## (010)-oriented InSc₂N₃ surface (Immm), film 9.1 angstroms in thickness
DFT (PBEsol) results
calculated band gap E_g: 1.15 eV

## InGaSe2 (Cm), sheet, 1 layer
HSE06@PBE results
calculated band gap E_g: 2.29 eV

## Ga2O3, (100) film, about 12 Å thick, with Al for the outermost Ga
HSE06@PBE results
calculated band gap E_g: 4.33 eV

## PbBr2 (P-3m1)
rev-vdW-DF2 results
calculated band gap E_g: 2.35 eV
expt.: PbBr2 (Pnma): optical gap = 3.97 eV (8 K, polarized reflectance)

## ordered SnPbSe₀.₅S₁.₅ (P4/mmm)
DFT (PBE) results
calculated band gap E_g: 0.00 eV

## HfZrPbSiO8 (I-4m2)
HSE06@PBE results
calculated band gap E_g: 3.87 eV

## (010)-oriented TiGeSi surface (Imm2), film 7.0 angstroms in thickness
r2SCAN meta-GGA results
calculated band gap E_g: 0.00 eV

## In2GaAs3 (P3m1), (11-20) surface, 8.4 Å film
DFT (PBEsol) results
calculated band gap E_g: 0.95 eV

## K₂PbPBr (Cmmm)
PBE+D3 results
calculated band gap E_g: 0.00 eV

## (001)-oriented LiAlO₂ surface (P4₁2₁2), film 9.4 angstroms in thickness
DFT (PBE) results
calculated band gap E_g: 3.81 eV

## Co, slab model of the (111) surface, ~8 Å thick
PBE+rVV10L results
calculated band gap E_g: 0.00 eV

## (101̄0)-oriented ordered Cd₀.₅Mg₀.₅O surface (R3̄m), film 4.5 angstroms in thickness
HSE03 results
calculated band gap E_g: 0.22 eV

## (112̄0)-oriented HgSnCO surface (R3m), film 7.2 angstroms in thickness
DFT (PBE) results
calculated band gap E_g: 0.67 eV

## InAl₂N₃, slab model of the (112̄0) surface, ca. 10 Å thick, in the ordered crystal's own setting, outermost In sites occupied by Sc
r2SCAN meta-GGA results
calculated band gap E_g: 1.94 eV

## ZrSiN₂O (Cc)
HSE03 results
calculated band gap E_g: 4.46 eV

## (112̄0)-oriented Al₂O₃ surface (R3m), film 6.0 angstroms in thickness
HSE06@PBE results
calculated band gap E_g: 5.82 eV
expt.: bulk Al2O3 (α, R-3c): band gap = 8.7 eV (single crystal)

## (010)-oriented ordered In₀.₄Ga₀.₆P₀.₄As₀.₆ surface (Imm2), film 8.1 angstroms in thickness
LAK results
calculated band gap E_g: 1.26 eV

## alpha-PbO2-type SnO₂
HSE06@PBE results
calculated band gap E_g: 3.07 eV
expt.: SnO2 (Pbcn): band gap = 3.74 eV (film, optical transmission)

## ZrMoS₄ (Pmmn)
DFT (PBE) results
calculated band gap E_g: 0.00 eV

## (112̄0)-oriented O3-KCrS₂ surface, film 7.2 angstroms in thickness
r2SCAN meta-GGA results
calculated band gap E_g: 0.55 eV

## CdO, two-dimensional structure
HSE06 hybrid DFT results
calculated band gap E_g: 1.10 eV

## ZrS₂ (P6₃mc), two-dimensional structure, number of layers: 2
HSE06@PBE results
calculated band gap E_g: 2.02 eV
expt.: bulk ZrS2 (phase not stated): band gap = 1.68 eV (single crystal, 298 K, indirect, E perpendicular to c, optical transmission)

## Ge3Si (P63mc), (10-10) surface, 7.0 Å film, hydrogen-capped
DFT (PBE) results
calculated band gap E_g: 1.03 eV

## MgCo₂O₄ (Fd3̄m)
HSE06 hybrid DFT results
calculated band gap E_g: 4.08 eV